Computed values

Calculations on marcasite iron(II) disulfide [Pnnm] with PBE yield a calculated smallest direct gap of 1.359 eV.
With PBEsol, we obtain for an isolated sheet of PtSSe an ionisation energy of 5.79 eV.
With PBEsol, we obtain for orthorhombic zirconium orthosilicate [Pmc2_1] a calculated smallest direct gap of 3.025 eV.
With MS2, we obtain for bcc indium (-1% uniaxial deformation along [111]) a mean atomic volume of 25.6 A^3/atom. When unstrained In (I4/mmm) is measured, the volume is 26.14 Å³/atom (diffraction).
With PBE, we obtain for cesium silver indium chloride double perovskite (P = 1.5 GPa) (remark: doubtful) a static εr of 9.4.
Calculations on Ga2PSb [P3m1] (on the lattice of In2PSb) with PBEsol yield a compression modulus of 19 GPa.
Calculations on tetragonal Ca2O6PbZr [P4/mmm] with MACE-MPA-0+D3(BJ) (machine-learned potential) yield a compression modulus of 146 GPa.
Calculations on cubic O3SnZr [Pm-3m] (initial space group: Pm-3m) with PBEsol yield a calculated band gap Eg of 1.70 eV.
With PBE, we obtain for monoclinic O4RuTi [P2_1/c] (+1% isotropic strain within the (010) plane) a mean atomic volume of 9.9 A^3/atom.
With LDA, we obtain for monoclinic ordered Mg0.125Zn0.875O [Pm] (-1.6% uniaxial deformation along [010]) a calculated smallest direct gap of 1.024 eV.
With MACE-MPA-0+D3(BJ) (machine-learned potential), we obtain for trigonal ordered HfS0.5Se1.5 [P3m1] (+2% biaxial strain in (0001), no Poisson relaxation) (remark: without LO-TO splitting) a highest phonon wavenumber at q = 0 (without LO–TO splitting) of 288 1/cm.
Calculations on orthorhombic ordered Sn0.25Ge0.25Si0.5O2 [Cmmm] (P = 5 GPa) with rigid-ion Morse (force field) yield a mean atomic volume of 9.3 A^3/atom.
Calculations on Ba2LaSbO6 [R-3] with HSE06@PBE yield a calculated band gap Eg of 5.97 eV.
Calculations on trigonal titania [P3_121] (-0.5% uniaxial deformation along [11-20]) with GFN1-xTB (tight binding) yield an electron effective mass m* of 2.02 mₑ. In experiments on unstrained TiO2 (anatase, I41/amd), the electron mass is 1 m_e (approximate).
With revPBE, we obtain for tetragonal ordered InP0.5As0.5 [P-4m2] a mean atomic volume of 28.4 A^3/atom.
With AM05, we obtain for rocksalt hafnium monocarbide a density of electronic states g(E) within roughly 0.2 eV on either side of the Fermi level of 0.144 states/eV per atom.
With GFN1-xTB (tight binding), we obtain for hexagonal MoS4Zr [P-6m2] (+1% isotropic strain within the (0001) plane) (remark: doubtful: it relaxed to a cell whose proportions differ from the given one's by over 8%) a calculated smallest direct gap of 0.805 eV.
With PET-OMAD-S (machine-learned potential), we obtain for tetragonal CNNb2 [P4/mmm] (+1% biaxial strain in (001), no Poisson relaxation) a ΔE vs. the undeformed cell of 4.677 meV atom⁻¹ and a mean in-plane stress σ∥ (positive = tensile) of 6.576 GPa.
With PBEsol, we obtain for hexagonal AlC4Cr6Si [P-6m2] a heat of formation of -0.12 eV atom⁻¹.
Calculations on orthorhombic KNiO3Y [Imm2] with revPBE (remark: doubtful: it includes the strain energy of another functional's geometry) yield a heat of formation of -1.76 eV atom⁻¹.
Calculations on tetragonal MoW2 [I4/mmm] with PBEsol yield a calculated band gap Eg of 0.00 eV.
With r²SCAN, we obtain for orthorhombic AsGa3P2 [Imm2] (in the unit cell of In3P2As) an average distance from each atom to its closest neighbor of 2.560 Å and an average distance from the Ga site to its 4 nearest neighbors of 2.586 Å.
Calculations on HgCr2S4 [Fd-3m] with PBE yield a magnetic moment per atom of 0.86 μB per atom. In the lab, it shows a saturation moment per atom of 0.764 μB (spinel).
With AM05, we obtain for monoclinic ordered In0.5Ga0.25Al0.25N [P2_1] (shear strain of +1.5% between the [100] and [010] directions) a calculated band gap Eg of 0.85 eV.
Calculations on epsilon-Cu3Sn [Pmmn] with LDA yield a density of electronic states g(E) within roughly 0.2 eV on either side of the Fermi level of 0.272 states/eV per atom.
With PET-OMAD-S (machine-learned potential), we obtain for B6Sb [R-3m] a G_VRH of 124.5 GPa, a Hill Young's modulus EH of 295.5 GPa, a C11 of 358.8 GPa, a C12 of 121.0 GPa, a C13 of 40.91 GPa and a C33 of 307.5 GPa.
Calculations on tetragonal ordered Hf0.5Zr0.5GeO4 [I-4] with PBEsol yield a crystallographic density Dx of 7.293 g/cm3, an average distance from each atom to its closest neighbor of 1.838 Å, an a-axis lattice constant of 4.855 Å, a c of 10.49 Å and an average distance from the Ge site to its 4 nearest neighbors of 1.780 Å.
With HSE06, we obtain for rhombohedral Bi2O6PbTi [R3] a calculated smallest direct gap of 3.325 eV.
Calculations on Li3OCl [Pm-3m] with PBEsol (remark: without LO-TO splitting) yield a highest phonon wavenumber at q = 0 (without LO–TO splitting) of 562 1/cm.
With PBE, we obtain for Nb5N6 [P63/mcm] (-1% biaxial strain in the (11-20) plane) (remark: doubtful) a density of electronic states g(E) within roughly 0.4 eV on either side of the Fermi level of 0.281 states/eV per atom.
With LDA, we obtain for SnSi4C5 [R3m] a calculated smallest direct gap of 2.604 eV.
Calculations on Hf3Ti5N8 [Pmmm] (+1.6% uniaxial strain along [100]) with PBE yield a density of electronic states g(E) within roughly 0.4 eV on either side of the Fermi level of 0.431 states/eV per atom, a ΔE vs. the undeformed cell of 4.314 meV atom⁻¹ and a σ (uniaxial, tension positive) of 8.124 GPa.